Calculated properties

LiCuIBr [P3m1] by PET-MAD-S 1.6 (machine-learned potential) (remark: without LO-TO splitting) -> highest-frequency Γ mode without LO–TO splitting 292 cm^-1
Sc4AlInN6 [C2/m] by LDA -> computed Eg 0.84 eV
K3AgCr2O8 [P-3m1] by MACE-MPA-0 (machine-learned potential) -> cell volume per atom 17.1 Å^3/atom
ilmenite-type manganese metatitanate by PBEsol (remark: not the ground state; doubtful) -> reciprocal of the direction-averaged inverse hole effective mass 2.071 m₀
InGaAs2 [P3m1] by PBEsol+D3(BJ) -> lowest ω_opt(Γ) (< 0 if imaginary) 39.28 cm^-1
HfVO4 [Cmmm], at 8 gigapascals by PBE -> total magnetic moment per atom 0.17 μ_B/atom
beta-zirconium chloronitride by PBE+D3(BJ) -> cell volume per atom 17.2 Å^3/atom; vs experiment: volume 17.29 Å³/atom (diffraction)
AgCdVO4 [Pnma] by PBE+U -> largest local magnetic moment (spin contribution) 0.000 μ_B